Experiment gives undoped BCuS2 (I-42d) a band gap of 3.61 eV (powder, UV-Vis diffuse reflectance). With HSE06, we obtain for a substitutional titanium impurity at the copper site (Ti_Cu) in BCuS₂ (I4̄2d, No. 122) (25% Ti-doped) (remark: doubtful: the moment doesn't fit the electron count, so bands are partly filled on this k-mesh) a computed maximum bandgap in the neighbourhood of the Fermi energy of 1.147 eV, a computed HOMO-LUMO gap of 0.000 eV, a cell spin magnetic moment of 2.888 μB and a maximum site-projected spin moment of 1.782 μB.
With HSE06, we obtain for MgMoN₂ (magnesium molybdenum nitride) (P6₃/mmc, No. 194) a computed maximum bandgap in the neighbourhood of the Fermi energy of 1.242 eV and a computed HOMO-LUMO gap of 1.242 eV.
Calculations on an ultrathin sheet of UO₂F₂ (uranium difluoride dioxide) with HISS yield an electron affinity χ of 4.87 eV.
With HSE06+D3(BJ), we obtain for YSc2H3I6 (Cm) (remark: doubtful) a me* of 0.95 m₀.